Computed values

YSc2GaN4 (space group Cmmm), -1.6% biaxial strain parallel to (001); DFT-PBEsol; energy difference ΔE with respect to the unstrained lattice 7.779 meV/atom; average in-plane stress (tensile positive) -6.610 GPa
half-Heusler TaFeSb, +0.8% biaxial strain parallel to (111); DFT-r2SCAN; atomic volume 17.4 Å³ per atom
TlSe-type TlInTe2, under 1.5 GPa; DFT-HSE06; theoretical band gap 0.84 eV [measured: TlInTe2 (I4/mcm) at ambient pressure: band gap = 0.86 eV (indirect)]
ZnAg6Al (space group P-6m2), fixed MgAg6Al cell; r2SCAN+D3(BJ); mean density of states in a window of roughly ±0.2 eV centred on E_F 0.312 states/eV per atom
ZnCd2 (space group Fm-3m), fixed ZnSn2 cell; DFT-r2SCAN; mean nearest-neighbor separation 2.895 angstrom; average distance from the Cd site to its 4 nearest neighbors 2.895 angstrom
ZrSe2Br2 (space group C2/m), -3.6% biaxial strain parallel to (001); MACE-MPA-0+D3(BJ) (machine-learned potential) (remark: doubtful: it relaxed to a cell whose proportions differ from the given one's by over 8%; without LO-TO splitting); highest-frequency Γ mode without LO–TO splitting 286 cm^-1
TaO (space group R-3m); AM05 (remark: without LO-TO splitting); highest-frequency Γ mode without LO–TO splitting 322 cm^-1
Zn3Se2Te (space group Imm2); DFT (LDA); atomic volume 23.3 Å³ per atom
CaCuSb (space group P4/nmm); DFT-PBEsol; atomic volume 22.1 Å³ per atom [measured: CaCuSb (P63/mmc): volume = 23.29 Å³/atom (diffraction)]
LaCuZnAl2 (space group I-4m2); PET-MAD-S 1.6 (machine-learned potential); G_Hill 22.74 GPa; Hill Young's modulus E_H 62.58 GPa; elastic stiffness coefficient c11 149.2 GPa; elastic stiffness coefficient c12 29.32 GPa; elastic stiffness coefficient c13 70.37 GPa; elastic stiffness coefficient c33 119.7 GPa
matlockite-type BaFCl (space group P4/nmm), +2.4% shear strain between [001] and [110]; DFT-r2SCAN; wavenumber of the lowest-lying optical phonon at the Brillouin zone centre (negative if imaginary) 81.82 cm^-1; mean clamped-ion dielectric constant 2.815; n_avg (long-wavelength limit, mean over directions) 1.678 [measured: unstrained BaFCl (tetragonal, P4/nmm): refractive index = 1.64 (at 589 nm)]
Ga6AlP3Bi4 (space group R3m); PET-OMAD-S (machine-learned potential) (remark: without LO-TO splitting); highest-frequency Γ mode without LO–TO splitting 348 cm^-1
Cs2K2Mg4SbP3 (space group I4mm); mTASK; theoretical band gap 3.42 eV
Hf2SnBi3 (space group P-4m2); HSE03; mean density of states in a window of roughly ±0.4 eV centred on E_F 0.366 states/eV per atom
LiN3 (space group I4/mcm); DFT (LDA); electron effective mass m* 1.00 m0
rutile SnO2 (space group P42/mnm); DFT (LDA) (remark: doubtful: it includes the strain energy of another functional's geometry); E_f -2.04 eV/atom [measured: formation enthalpy = -581 kJ/mol (cassiterite, 298 K)]
WCr5 (space group Cmmm); DFT-r2SCAN (remark: doubtful); spin polarisation of the electronic states near the Fermi level -13.96 %; maximum atom-resolved spin moment 2.566 Bohr magnetons
Y2In2GaN5 (space group R-3m), fixed Sc2In2GaN5 cell; DD-PBE0+SOC; theoretical lowest direct bandgap 2.787 eV
BaAgSb (space group P6_3/mmc); DFT-PBEsol (remark: without LO-TO splitting); highest-frequency Γ mode without LO–TO splitting 150 cm^-1
PtAl5 (space group C2/m); DFT-PBEsol; calculated density 5.958 g cm⁻³; mean nearest-neighbor separation 2.699 angstrom; a 14.12 angstrom; unit-cell parameter b 2.904 angstrom; cell length c 4.757 angstrom; β angle of the conventional unit cell 109.4 °
PdAuZn (space group I4mm), +1.5% biaxial strain parallel to (001); PET-OMAD-S (machine-learned potential); atomic volume 14.9 Å³ per atom
La2ScAg3 (space group P4/mmm); PET-OMat-S (machine-learned potential); elastic stiffness coefficient c44 21.40 GPa; Poisson's ratio from the Hill-averaged bulk and shear moduli 0.379; v_L (polycrystal) 3.249 km/s; polycrystalline shear wave velocity 1.435 km/s; θ_D^el 164.3 K
Ba2ScBiO6 (space group R-3), +1% biaxial strain parallel to (0001); DFT-PBEsol; energy difference ΔE with respect to the unstrained lattice 2.393 meV/atom; average in-plane stress (tensile positive) 2.613 GPa
Mg4SnSe2Te3 (space group R3m), +1% biaxial strain in the (0001) plane; r2SCAN+rVV10; theoretical band gap 0.25 eV
AuPd2Sn (space group P3m1), on the lattice of AuAg2Sn; HSEsol+SOC; mean density of states in a window of roughly ±0.2 eV centred on E_F 0.416 states/eV per atom; avg. Fermi velocity v_F 5.869 10⁵ m/s
Cu5AuIn2 (space group I4/mmm); DFT-PBEsol; E_f 0.00 eV/atom
Ta2Mo3W (space group Cmmm); DFT-HSE06; E_f -0.18 eV/atom
Y6BiO12 (space group R-3), under uniaxial strain of -2.4% in the [0001] direction; DFT (LDA); mean density of states in a window of roughly ±0.4 eV centred on E_F 0.575 states/eV per atom
LiO2Cl (space group C2/c); DFT-r2SCAN; E_f -0.74 eV/atom
NbNi3 (space group Pm-3m); PET-OMat-S (machine-learned potential) (remark: without LO-TO splitting); highest-frequency Γ mode without LO–TO splitting 241 cm^-1
Cs2Na2SeIBr (space group I4mm); DFT-PBEsol (remark: without LO-TO splitting); highest-frequency Γ mode without LO–TO splitting 280 cm^-1
Ti2InN (space group R3m); PET-OMat-S (machine-learned potential); E_f -1.09 eV/atom